DFT results

At the DFT-r2SCAN level, IrCoNi2Al4 [Pmmm] shows a degree of spin polarisation around E$_F$ of -13.87 % and a highest spin moment of any atom of 1.123 Bohr magnetons.
According to MN15-L, CsCl-type cobalt monosilicide (spins ferromagnetic) has a N(E) within ~0.4 eV of E$_F$ of 0.537 states/eV per atom, a degree of spin polarisation around E$_F$ of -64.73 % and a highest spin moment of any atom of 0.911 Bohr magnetons.
When AgAlS2 (I-42d) at ambient pressure is measured, the band gap is 3.13 eV (single crystal, room-temperature gap). At the HSE12 level, chalcopyrite silver thioaluminate (at 2 GPa) shows a computed direct gap E$_g$,dir of 3.666 eV.
Experiment gives NbB (Cmcm) a = 3.296, b = 8.722, c = 3.165 Å (polycrystal, 295 K, powder X-ray diffraction, on the paper's own axes) and a density of 7.5 g/cm³ (theoretical (X-ray) density). At the DFT-r2SCAN level, CrB-type niobium monoboride shows a lattice constant a of 3.296 Å, a cell length b of 8.743 Å, a unit-cell parameter c of 3.166 Å, a D$_{calc}$ of 7.549 g/cc, an average distance from each atom to its closest neighbor of 2.146 Å and a shortest Nb–neighbor distance in the first coordination shell of 2.408 Å.
According to DFT-HSE06, rhombohedral magnesium aluminium oxide [R3m] (-1.2% uniaxial strain along [11-20]) has a computed direct gap E$_g$,dir of 6.685 eV, an energy relative to the unstrained structure of 1.256 meV/atom and an axial stress under uniaxial loading (tensile positive) of -3.594 GPa.
At the DFT-r2SCAN level, Y2Sc3Ga2N7 [I4mm] shows an atomic volume of 12 Å³/atom.
As measured, Kr (solid) has a band gap of 11.6 eV (direct). At the SCAN level, cubic krypton [Im$\bar{3}$m] shows a computed bandgap of 8.0 eV.
According to DFT-HSE06, trigonal As1 Bi1 Fr3 Na2 Rb1 [P3m1] (remark: doubtful: it includes the strain energy of another functional's geometry) has a formation energy of -0.3 eV/atom.
At the SevenNet-0 (machine-learned potential) level, orthorhombic Ba4 Bi2 N2 Pb1 Sr1 [Cmmm] shows a softest optical mode frequency at q = 0 (negative if unstable) of -54.39 cm^-1.
At the DFT-HSE06 level, orthorhombic Ba1 O6 Pb4 Sr1 [Amm2] (on the lattice of BaSrSn4O6) shows an effective mass of electrons of 0.31 m_e.
At the DFT-PBEsol level, Cd5Zn2S6Se [R3m] (-2% uniaxial strain along [0001]) shows an effective mass of electrons of 0.12 m_e.
According to PET-OMat-S (machine-learned potential), Ag2PtI3Br [Amm2] has a formation energy of -0.2 eV/atom.
According to rSCAN, Ti2Se3Te [P-6m2] (+2.4% uniaxial strain along [0001]) has a N(E) within ~0.4 eV of E$_F$ of 0.543 states/eV per atom.
At the SCC-DFTB+LJ (tight binding) level, monoclinic C$_{20}$H$_8$S$_2$ [P2$_1$/c] (remark: doubtful) shows a reciprocal of the direction-averaged inverse hole effective mass of 8.146 m_e.
At the DFT-r2SCAN level, trigonal Ca1 O6 Se1 Si1 [P312] shows a c$_{33}$ of 173.9 GPa, a c$_{44}$ of 57.73 GPa, a ν$_{VRH}$ of 0.262, a longitudinal wave velocity of the polycrystalline aggregate of 7.814 km s⁻¹, a polycrystalline transverse sound velocity of 4.436 km s⁻¹ and a Debye temperature Θ$_D$ from the average sound velocity of 659.4 K.
According to PBEsol+SOC, NiPd3 [Cmmm] (on the lattice of PtPd3) has a computed bandgap of 0.0 eV.